[GFN1-xTB (tight binding)] β-silicon nitride [P6₃/m, no. 176]: calculated band gap = 4.87 eV [expt.: Si3N4 (amorphous): band gap = 5.0 eV (298 K)]
[PBE0] berthierite (FeSb2S4) [Pnma]: calculated band gap = 2.32 eV
[PBEsol+D3(BJ)] Bi1 Sb1 Se1 Te2 [Cm, no. 8]: calculated band gap = 0.23 eV
[DFT-r2SCAN] O4 Ti1 V1 [P2₁/c, no. 14], biaxially strained by -1.5% in the (001) plane, cell otherwise fixed: calculated band gap = 0.00 eV
[GW (G0W0@PBE)] Ga2S3 [Imm2], at 4 GPa: calculated band gap = 2.79 eV [expt.: Ga2S3 (monoclinic, Cc) at ambient pressure: band gap = 3.05 eV (single crystal, 300 K, thermoreflectance)]
[GW (G0W0@PBE)] B1 sodium chloride, in the AgCl lattice: calculated band gap = 8.55 eV [expt.: unstrained NaCl (NaCl structure, Fm-3m): band gap = 8.5 eV (approximate value)]
[PW91] CoCu2Sn [P4mm]: calculated band gap = 0.00 eV
[PBE0@PBE] ordered Ge₀.₃₁₂₅Si₀.₆₈₇₅ [Pm, no. 6], under biaxial strain of -1% in the (001) plane: calculated band gap = 1.53 eV
[HSE06@PBE] zinc blende gallium nitride, +1.5% strain applied along the [111] axis: calculated band gap = 2.63 eV [expt.: unstrained GaN (zincblende, F-43m): band gap = 3.28 eV (0 K)]
[DFT-PBE] Co2 Cu2 N1 [P4/mmm, no. 123]: calculated band gap = 0.00 eV
[DFT-r2SCAN] Ba2 Hf3 O9 Sr1 [P4/mmm, no. 123]: calculated band gap = 4.13 eV
[PBEsol+D3(BJ)] SiCO4 [P2], +3% biaxial strain in the (001) plane: calculated band gap = 6.13 eV